Computed values

Q: What does BEEF-vdW give for CuBaO₂ (space group Cmmm) (uniaxial strain ε = -0.8% along [010])?
A: The strain energy is 0.685 meV atom⁻¹ and the longitudinal stress in uniaxial tension (+) or compression (−) is -1.568 GPa.

Task: estimate the HSE06 result for Pt₂TeSe (space group P4/mmm).
Answer: DOS near E_F (about ±0.2 eV) 0.372 states/eV per atom and mean Fermi speed 14.21 10⁵ m/s

Task: estimate the PBEsol result for CrTi₂N₃ (space group I4/mmm).
Answer: lattice parameter a 2.954 Å, c-axis length 12.43 Å, ρ 5.808 g/cm3, mean NN distance 2.026 Å, shortest center-to-vertex distance in the Ti coordination polyhedron 1.989 Å and largest Ti–ligand distance in the first coordination shell 2.164 Å

Q: What does rVV10 give for C₄₈H₂₀Cl₄ (space group P1̄) (pressurized to 4 GPa) (remark: doubtful: the cell isn't fully relaxed)?
A: The volume is 8.8 Å³ per atom.
When C48H20Cl4 (P-1) at ambient pressure is measured, the volume is 10.75 Å³/atom (200 K, diffraction).